## SrHo<sub>2</sub>CuO<sub>5</sub> in Pnma
DFT (r2SCAN) results
volume per atom: 13.0 Å³/atom
experimental value: volume 13.27 Å³/atom (diffraction)

## CeAgPa<sub>2</sub>O<sub>8</sub> in F222
DFT (r2SCAN) results
ΔE to next VB (same spin): 0.32 eV

## Zr<sub>2</sub>Fe<sub>3</sub>Si<sub>4</sub> in Cmce
DFT (r2SCAN) results
total magnetic moment per atom: 0.00 μB per atom

## Hf<sub>2</sub>ZrSe<sub>6</sub> in C2/m
r2SCAN+rVV10 results
enthalpy of formation: -1.54 eV atom⁻¹

## CsH<sub>4</sub>F<sub>5</sub> in I4<sub>1</sub>/a
DFT (r2SCAN) results
enthalpy of formation: -2.00 eV atom⁻¹

## La<sub>3</sub>Rh<sub>7</sub>Pd<sub>2</sub> in R-3m
DFT (r2SCAN) results
La 5d electron count per atom (filled states): 2.1
centre of gravity of the occupied La 5d states with respect to the Fermi energy: -2.53 eV
La 4f electron count per atom (filled states): 0.2
centre of gravity of the occupied La 4f states with respect to the Fermi energy: -1.75 eV
Rh 4d electron count per atom (filled states): 8.2
centre of gravity of the occupied Rh 4d states with respect to the Fermi energy: -2.26 eV

## Rb<sub>4</sub>Np<sub>3</sub>PuO<sub>12</sub> in C2/m
r2SCAN+U results
enthalpy of formation: -2.90 eV atom⁻¹

## Be2Ge2AsP3 in C2
DFT (r2SCAN) results
occupied As 4p band centre relative to the VBM: -3.10 eV
P 3p electron count per atom (filled states): 3.6
occupied P 3p band centre relative to the VBM: -3.41 eV